First-principles data

HSE06 run on Ge3Si (R3m, no. 160) finished: calculated minimum vertical band gap = 0.871 eV
PBE run on Cs2ClBr (P4mm) finished: calculated minimum vertical band gap = 4.430 eV
HSE06@PBE run on wolframite-type magnesium tungsten oxide (P2/c, no. 13), ε_biax = -1% in the (010) plane finished: calculated minimum vertical band gap = 5.189 eV; vs observed: MgWO4 (P2/c): optical gap = 4.17 eV (at an unstated temperature, by ultraviolet–visible spectroscopy, on a sample made by solid-state reaction)
PBE+SOC run on Al2Ga3ScAs6 (P3m1, no. 156) finished: calculated minimum vertical band gap = 0.835 eV
HSE06@PBE run on rutile HfO2 (P42/mnm), +2% biaxial strain in the (001) plane finished: calculated minimum vertical band gap = 5.610 eV; vs observed: unstrained HfO2 (monoclinic, P21/c): smallest direct gap = 5.61 eV (powder, 300 K, diffuse reflectance)
GW (G₀W₀@PBEsol) run on AlB3N3P (Pmm2, no. 25), at p = 1.5 GPa finished: calculated minimum vertical band gap = 2.210 eV
PBEsol0 run on TiSO5 (Pnma), at 3 GPa finished: calculated minimum vertical band gap = 4.457 eV
HSE06@PBE run on SnSiGe2O8 (P2/m, no. 10), +1.12% shear deformation between [001] and [010] finished: calculated minimum vertical band gap = 3.205 eV